Calculated properties

Crystal; Space group; System; Functional; Remark; Result; experiment
Mn₂FeTa₂O₈; C2/c, #15; -; PBE+U; -; largest atomic spin magnetic moment 4.580 Bohr magnetons; -
InCrO₃; Pna2₁, #33; spins antiparallel between neighbouring (010) planes; TPSS; -; largest atomic spin magnetic moment 2.696 Bohr magnetons; InCrO3 (Pnma): ordered moment = 2.5 μB (for Cr, at 1.5 K, by neutron diffraction, on a polycrystal)
Gd₃Ag₂Al₇; R3̄m, #166; -; PBE+U; -; largest atomic spin magnetic moment 7.020 Bohr magnetons; -
CdNi₂F₈; I422, #97; -; r²SCAN; -; largest atomic spin magnetic moment 1.000 Bohr magnetons; -
CdVO₃; Pnma, #62; -; PBE+U; -; largest atomic spin magnetic moment 1.040 Bohr magnetons; -
SrBVO₅; P3₁21, #152; -; PBE+U; -; largest atomic spin magnetic moment 0.000 Bohr magnetons; -
Cr2OSBr2; Pmm2; -; rev-vdW-DF2; -; largest atomic spin magnetic moment 2.959 Bohr magnetons; -
2H-BaMnO₃; P6₃/mmc, #194; -; LDA; -; largest atomic spin magnetic moment 2.072 Bohr magnetons; ordered moment = 1.31 μB (for Mn, 1.7 K, neutron powder diffraction)
CrAuO₂; R3̄m, #166; at 10 gigapascals; PBE; -; largest atomic spin magnetic moment 2.726 Bohr magnetons; -
NaHg2NiF7; Imma; -; r²SCAN; -; largest atomic spin magnetic moment 1.770 Bohr magnetons; -
K₂MnNiO₃; P2₁2₁2₁, #19; -; PBE+U; -; largest atomic spin magnetic moment 4.540 Bohr magnetons; -
GdRh2Cu2Ga8; Fmmm; -; PBE+U; -; largest atomic spin magnetic moment 6.930 Bohr magnetons; -
MnIn₂O₄; Fd3̄m, #227; +0.75% (001) biaxial strain; PBE+U; -; largest atomic spin magnetic moment 4.702 Bohr magnetons; -
O'3-NaNiO₂; -; -1.2% (001) biaxial strain; r²SCAN; -; "largest atomic spin magnetic moment 0.838 Bohr magnetons; E_strain 2.988 meV atom⁻¹; mean in-plane normal stress in the tension-positive convention -3.999 GPa"; unstrained NaNiO2 (monoclinic Jahn-Teller distorted layered structure, C2/m): ordered moment = 1 μB (powder, for Ni, neutron diffraction)
ilmenite-type MnSnO₃; -; -; LDA; -; largest atomic spin magnetic moment 4.722 Bohr magnetons; -
Eu3ReB7; Cmcm; -; PBE+U; -; largest atomic spin magnetic moment 6.650 Bohr magnetons; -
PrBiS₂Cl₂; P4mm, #99; -; HSE06; -; largest atomic spin magnetic moment 1.905 Bohr magnetons; -
NaFeAsO4; R-3; -; r²SCAN; -; largest atomic spin magnetic moment 3.660 Bohr magnetons; -
Ni₃TeO₆; R3, #146; -; PBEsol; -; largest atomic spin magnetic moment 1.448 Bohr magnetons; ordered moment = 2.03 μB (for Ni, neutron powder diffraction)
ZnCr₂Mn₂O₈; Cmce, #64; -; PBE+U; -; largest atomic spin magnetic moment 4.060 Bohr magnetons; -
Mn₂STe; P3m1, #156; -; PBE; -; largest atomic spin magnetic moment 3.929 Bohr magnetons; -
V₂Cu₅O₆; P1, #1; -; PBE+U; -; largest atomic spin magnetic moment 1.880 Bohr magnetons; -
Bi₂AlFeO₆; R3, #146; ε_[0001] = +1.5%, uniaxial; mBJ; not the ground state; largest atomic spin magnetic moment 4.120 Bohr magnetons; -
cubic Cs₂NaFeF₆; Fm3̄m, #225; -; BLYP; -; largest atomic spin magnetic moment 4.124 Bohr magnetons; -
LaMn9P4; I4/mcm; -; PBE; -; largest atomic spin magnetic moment 1.020 Bohr magnetons; -
TiBiSc₂O₆; R3, #146; -; LAK; -; largest atomic spin magnetic moment 0.366 Bohr magnetons; -
LiScVO₄; Imma, #74; -; r²SCAN; -; largest atomic spin magnetic moment 0.940 Bohr magnetons; -
cubic CaVO3; Pm-3m; -; HSE06; doubtful; largest atomic spin magnetic moment 0.808 Bohr magnetons; -
K3CrF6; Fm-3m; -; r²SCAN; -; largest atomic spin magnetic moment 2.870 Bohr magnetons; -
Fe; Fm3̄m, #225; spins antiparallel between neighbouring (001) planes; r2SCAN+rVV10; doubtful; largest atomic spin magnetic moment 2.355 Bohr magnetons; Fe (fcc, Fm-3m): ordered moment = 0.7 μB (for Fe, metastable fcc phase)
La₂Mn₂GeO₉; C2/m, #12; -; r²SCAN; -; largest atomic spin magnetic moment 2.910 Bohr magnetons; -
rhodochrosite (MnCO3); R-3c; -; RPBE+U; not the ground state; largest atomic spin magnetic moment 4.696 Bohr magnetons; ordered moment = 5 μB (calcite, for Mn)